CdZn2S3 (space group I-4m2), (100) surface, 5.9 Å film by GLLB-SC -> theoretical minimum direct energy gap 3.606 eV
As1 Cl1 Mg2(112̄0) surface (space group R3m, no. 160), 8.7 Å slab by DFT-HSE06 -> theoretical minimum direct energy gap 1.676 eV
tetradymite-type Sb₂SeTe₂, free-standing 2D crystal, 2L by DFT-HSE06 -> theoretical minimum direct energy gap 0.675 eV [lab value: bulk Sb2SeTe2 (R-3m): band gap 0.34 eV (296 K, optical transmission)]
Pt1 S4 Sn1 (space group C2/m, no. 12), free-standing 2D crystal, 1 monolayer by PBE0@PBE -> theoretical minimum direct energy gap 3.226 eV
2H-PbI2 (space group P-3m1), sheet, 4 layers by HSE06@PBE -> theoretical minimum direct energy gap 2.892 eV [lab value: bulk PbI2 (P-3m1): band gap 2.34 eV (298 K)]
chalcopyrite cadmium germanium phosphide(110) surface, 4.0 Å slab by DFT-PBEsol -> theoretical minimum direct energy gap 1.248 eV [lab value: bulk CdGeP2 (I-42d): band gap 1.8 eV]
ordered WS₁.₅Se₀.₅ (space group Cm, no. 8) by vdW-DF-cx -> theoretical minimum direct energy gap 1.470 eV
anatase hafnia by DFT-PBE -> theoretical minimum direct energy gap 4.716 eV [lab value: HfO2 (monoclinic, P21/c): smallest direct gap 5.61 eV (powder, 300 K, diffuse reflectance)]